Simulation summary

Task: estimate the DFT (r2SCAN) result for hexagonal HPt [P63/mmc, #194].
Answer: mass density 18.01 g cm⁻³, decomposition energy ΔEd (compound minus competing phases) 280 meV/atom, cohesive energy 3.73 eV atom⁻¹ and N(EF) 0.24 per eV per atom

Q: What does DFT (r2SCAN) give for cubic CrO6Pb2Ta [Fm-3m, #225]?
A: The average volume per atom is 12.5 A^3/atom.

Task: estimate the hybrid DFT (HSE06) result for trigonal Ag2As2BaSr [P-3m1, #164].
Answer: calculated minimum direct energy gap 0.48 eV, mass density 6.18 g cm⁻³ and decomposition energy ΔEd (compound minus competing phases) -1 meV/atom

Task: estimate the r2SCAN+rVV10 result for tetragonal BaP2Pd2 [P4/mmm, #123].
Answer: mass density 6.66 g cm⁻³, decomposition energy ΔEd (compound minus competing phases) -10 meV/atom, cohesive energy 4.55 eV atom⁻¹ and N(EF) 0.20 per eV per atom

Q: What does DFT (r2SCAN) give for NaVF6 [R-3]?
A: The mass density is 3.17 g cm⁻³, the decomposition energy ΔEd (compound minus competing phases) is 38 meV/atom and the cohesive energy is 4.37 eV atom⁻¹.

Q: What does hybrid DFT (HSE06) give for orthorhombic BCuF4 [Cmcm, #63]?
A: The calculated minimum direct energy gap is 3.88 eV.

Task: estimate the DFT-PBE result for orthorhombic Ir2V [Immm, #71].
Answer: mass density 17.09 g cm⁻³, decomposition energy ΔEd (compound minus competing phases) 149 meV/atom, cohesive energy 7.05 eV atom⁻¹ and N(EF) 0.96 per eV per atom

Q: What does DFT (r2SCAN) give for rhombohedral Hg2Li3Mg2 [R-3m, #166]?
A: The mass density is 5.82 g cm⁻³, the decomposition energy ΔEd (compound minus competing phases) is 29 meV/atom, the cohesive energy is 1.57 eV atom⁻¹ and the N(EF) is 0.30 per eV per atom.

Task: estimate the r2SCAN+rVV10 result for CuTeSeBr [P21/c].
Answer: mass density 5.46 g cm⁻³, decomposition energy ΔEd (compound minus competing phases) -23 meV/atom and cohesive energy 2.97 eV atom⁻¹

Q: What does DFT-PBE give for orthorhombic CuGd2RbSe4 [Cmcm, #63]?
A: The mass density is 5.90 g cm⁻³, the decomposition energy ΔEd (compound minus competing phases) is -28 meV/atom and the cohesive energy is 4.30 eV atom⁻¹.

Task: estimate the PBE, unrelaxed result for tetragonal AsMn2NaSe [I4mm, #107].
Answer: mean altermagnetic splitting ⟨ΔE⟩ (GGA-PBE) 0.244 eV, largest altermagnetic splitting between spin-up and spin-down bands in PBE 0.62 eV and maximum site-resolved magnetic moment calculated with PBE 3.59 μ_B

Task: estimate the PET-OMat, by classical dynamics at 300 K result for monoclinic Ge2NpPt2 [P21/c, #14] (temperature: 1200).
Answer: linear thermal expansion coefficient at 300 K from molecular dynamics with a universal interatomic potential 13.9 ppm/°C

Q: What does DFT-PBE give for orthorhombic AuIn2Yb [Cmcm, #63]?
A: The mass density is 10.35 g cm⁻³, the decomposition energy ΔEd (compound minus competing phases) is 6 meV/atom, the cohesive energy is 2.86 eV atom⁻¹ and the N(EF) is 0.51 per eV per atom.

Task: estimate the r2SCAN+rVV10 result for orthorhombic Fe2Se4Sr [Ama2, #40].
Answer: average volume per atom 25.9 A^3/atom

Q: What does the RPA on the volume (on PBEsol's orbitals) give for tetragonal Be2PdS3 [P42/mmc, #131]?
A: The V0 (RPA) is 15.69 A^3/atom.

Q: What does r2SCAN+rVV10 give for monoclinic Cl9K2Nb3 [C2/m, #12]?
A: The net magnetization is 0.00 Bohr magnetons per atom.

Q: What does DFT (r2SCAN) give for rhombohedral Na6O6Os [R-3, #148]?
A: The enthalpy of formation is -1.55 eV atom⁻¹.

Q: What does r2SCAN+U give for Ba2NiPoO6 [Fm-3m]?
A: The maximum local moment m_max is 1.65 μ_B, the μ0M is 0.00 T and the ferromagnetic stabilization energy relative to the lowest competing magnetic order is -78 meV per magnetic atom.

Q: What does DFT (r2SCAN) give for NaCl-type LaSb?
A: The enthalpy of formation is -1.53 eV atom⁻¹.
As measured, LaSb (Fm-3m) has a formation enthalpy of -261.1 kJ/mol (300 K, direct-reaction isoperibol calorimetry).

Q: What does DFT (r2SCAN) give for Ba3Au [P3112]?
A: The average volume per atom is 54.4 A^3/atom.

Task: estimate the r2SCAN+rVV10 result for orthorhombic F3FeNa [Cmcm, #63].
Answer: mass density 3.95 g cm⁻³, decomposition energy ΔEd (compound minus competing phases) 27 meV/atom and cohesive energy 4.38 eV atom⁻¹

Q: What does DFT (r2SCAN) give for tetragonal Cl2Mn3O8Sr4 [I4/mmm, #139]?
A: The net magnetization is 0.00 Bohr magnetons per atom.

Q: What does DFT-PBE give for orthorhombic BeHfIr [Pnma, #62]?
A: The enthalpy of formation is -0.76 eV atom⁻¹.

Q: What does DFT-PBE give for orthorhombic O4PbSr2 [Pbam, #55]?
A: The net magnetization is 0.00 Bohr magnetons per atom.

Q: What does DFT (r2SCAN) give for hexagonal O2S2Sc2Zr [P63/mmc, #194]?
A: The mass density is 4.44 g cm⁻³, the decomposition energy ΔEd (compound minus competing phases) is -1 meV/atom and the N(EF) is 0.03 per eV per atom.

Task: estimate the r2SCAN+rVV10 result for Rb2Ba2V3F12 [P-3].
Answer: net magnetization 0.00 Bohr magnetons per atom

Task: estimate the DFT (r2SCAN) result for kotulskite (PdTe).
Answer: modulus of elasticity in shear 19 GPa and modulus of elasticity in tension 54 GPa

Q: What does DFT (r2SCAN) give for tetragonal Ca5Si2Tl [I4/mcm, #140]?
A: The enthalpy of formation is -0.55 eV atom⁻¹.

Task: estimate the r2SCAN+rVV10 result for Bi2SeS2 [Pnma].
Answer: net magnetization 0.00 Bohr magnetons per atom

Task: estimate the hybrid DFT (HSE06) result for MgH2 [Fd-3m].
Answer: calculated minimum direct energy gap 5.88 eV

Task: estimate the PBEsol+DMFT on the frontier bands at 600 K, paramagnetic result for NaMnSi2O6 [C2/c] (kelvin: 600).
Answer: PM-phase bandgap Eg with the frontier bands treated in DMFT 6.2 eV, long-time local moment mz (frontier-band DMFT, PM phase) 4 μ_B and z component of the instantaneous local moment in frontier-band DMFT 4 μ_B

Q: What does DFT (r2SCAN) give for cubic KLiMgSn [F-43m, #216]?
A: The average volume per atom is 24.8 A^3/atom.